Simulation summary

## YSc2InN4 (R-3m, #166), -3.6% axial strain in the [0001] direction
GGA-PBEsol results
mean atomic volume: 12 A^3/atom

## NbRe3S6Se2 (P3m1, #156)
LDA results
mean atomic volume: 17 A^3/atom

## cubic perovskite RbPbBr3
GGA-PBEsol results
mean atomic volume: 40 A^3/atom

## W2IrPt (Pmm2, #25)
r²SCAN results
mean atomic volume: 15 A^3/atom

## wurtzite CdS
GGA-PBEsol results
mean atomic volume: 25 A^3/atom
lab value: volume = 25.12 Å³/atom (diffraction)

## 24R-SiC (R3m)
MEAM (force field) results
mean atomic volume: 10 A^3/atom
lab value: volume = 10.37 Å³/atom (24-layer polytype, diffraction)

## Sn2SSe (R-3m)
GGA-PBEsol results
mean atomic volume: 25 A^3/atom

## MoGeSi (I4mm, #107), (001) in-plane biaxial strain of +2.4%
LDA results
mean atomic volume: 14 A^3/atom

## NaYAsBr (R3m, #160), P = 8 GPa
GGA-PBE results
mean atomic volume: 23 A^3/atom

## Sc2TaBiN4 (P-6m2, #187)
PET-OMAD-S (machine-learned potential) results
mean atomic volume: 12 A^3/atom

## CsTlF3 (Pm-3m, #221)
GGA-PBE results
mean atomic volume: 22 A^3/atom

## Ga6SeS5 (Cm, #8), (100) in-plane biaxial strain of +1%
PBE+D3(BJ) results
mean atomic volume: 23 A^3/atom

## VHfTaC3 (P-3m1, #164), P-3m1 atomic arrangement with 0% mixed pairs
GGA-PBE results
mean atomic volume: 11 A^3/atom

## hexagonal LiI
GGA-PBEsol results
mean atomic volume: 32 A^3/atom
lab value: LiI (Fm-3m): volume = 27.00 Å³/atom (diffraction)

## Au
PET-OMAD-S (machine-learned potential) results
mean atomic volume: 17 A^3/atom
lab value: volume = 16.88 Å³/atom (293 K, diffraction)

## Li2TaNbO6 (C2, #5), (001) in-plane biaxial strain of -0.75%
SevenNet-0 (machine-learned potential) results
mean atomic volume: 12 A^3/atom

## Cr5S8 (P-3m1, #164), P = 2 GPa
PET-OMat-S (machine-learned potential) results
mean atomic volume: 16 A^3/atom

## CrSb (F-43m, #216), P = 10 GPa
SevenNet-0 (machine-learned potential) results
mean atomic volume: 25 A^3/atom
lab value: CrSb (P63/mmc) at ambient pressure: volume = 19.88 Å³/atom (diffraction)

## FeCoPdMn (Pmmm, #47)
SevenNet-0 (machine-learned potential) results
remark: doubtful: it relaxed to a cell whose proportions differ from the given one's by over 8%
mean atomic volume: 12 A^3/atom

## BC8 Si
Tersoff (force field) results
mean atomic volume: 18 A^3/atom
lab value: volume = 18.26 Å³/atom (diffraction)

## Fe13Co3 (P4/mmm, #123)
MEAM (force field) results
mean atomic volume: 12 A^3/atom

## B2 PdCu (Pm-3m, #221)
GGA-PBEsol results
mean atomic volume: 13 A^3/atom
lab value: volume = 13.34 Å³/atom (diffraction)

## CoNiAl2 (P4/mmm, #123), P = 16 GPa
GGA-PBEsol results
mean atomic volume: 11 A^3/atom

## AlN
RPBE results
mean atomic volume: 11 A^3/atom
lab value: volume = 10.43 Å³/atom (diffraction)

## tetragonal ZrO2
r²SCAN results
mean atomic volume: 11 A^3/atom
lab value: volume = 11.13 Å³/atom (diffraction)

## hexagonal GdCu5
SevenNet-l3i5 (machine-learned potential) results
mean atomic volume: 15 A^3/atom
lab value: volume = 14.93 Å³/atom (diffraction)

## In3Al2BP6 (Cm)
AM05 results
mean atomic volume: 21 A^3/atom

## Mg3ZnO4 (Pm-3m, #221)
r²SCAN+D4 results
mean atomic volume: 9 A^3/atom

## Sn2FeNbO6 (P4/mmm, #123)
GGA-PBEsol results
mean atomic volume: 12 A^3/atom

## WZr3S2Se6 (P3m1, #156)
rVV10 results
mean atomic volume: 24 A^3/atom

## MgZn2O3 (Cm, #8), (001) in-plane biaxial strain of +1.6%
PET-OMat-S (machine-learned potential) results
mean atomic volume: 13 A^3/atom

## SnPbGe2 (P-4m2, #115), (110) in-plane biaxial strain of -1.5%
GGA-PBEsol results
mean atomic volume: 29 A^3/atom